First-principles data

[HSE06] chalcopyrite AgGaSe2 (space group I-42d), +1.6% uniaxial strain along [110] (remark: without LO-TO splitting): top optical phonon = 242 cm⁻¹ [measured: unstrained AgGaSe2 (I-42d): highest zone-centre phonon = 252.1 cm⁻¹ (polarised infrared spectroscopy)]
[MACE-MPA-0 (machine-learned potential)] rhombohedral CsRbH2 (space group R3m, no. 160) (remark: without LO-TO splitting): top optical phonon = 755 cm⁻¹
[rev-vdW-DF2] rhombohedral GeI2 (germanium diiodide) (space group R-3m, no. 166) (remark: without LO-TO splitting): top optical phonon = 171 cm⁻¹
[PBEsol] monoclinic Li2TlAlSe2S2 (space group C2, no. 5) (remark: without LO-TO splitting): top optical phonon = 445 cm⁻¹
[PBEsol] rhombohedral VWCN (space group R-3m, no. 166) (remark: without LO-TO splitting): top optical phonon = 743 cm⁻¹
[PBEsol] orthorhombic PbGa2Te4 (space group Cccm, no. 66) (remark: without LO-TO splitting): top optical phonon = 228 cm⁻¹
[PBEsol] L12 Pt3In (space group Pm-3m), +3.6% uniaxial strain along [001] (remark: without LO-TO splitting): top optical phonon = 185 cm⁻¹
[SevenNet-0 (machine-learned potential)] Sr2CaZn (space group P4mm) (remark: without LO-TO splitting): top optical phonon = 142 cm⁻¹